compound, space group, case, method, computed E_g [eV], experiment
GeSb2Se2Te2, R3m, -, r2SCAN, 0.42, -
TaW2, Fmmm, "(001) surface plane, d_slab = 6.7 Å", r2SCAN, 0.00, -
zinc blende Si0.5Ge0.5, -, "(110) surface plane, H-passivated thin film, t = 11.9 Å", HSE06, 1.72, "Si0.5Ge0.5 (alloy, amorphous): optical gap = 1.43 eV (film, hydrogenated a-Si,Ge:H, about 50 at.% Ge, magnetron sputtered, Tauc plot)"
α-stannous oxide, -, "nanosheet, 1 layer thick", PBE+D3(BJ), 3.05, "SnO (P4/nmm): optical gap = 4.2 eV (nanostructure, 1 layer, electron energy-loss onset)"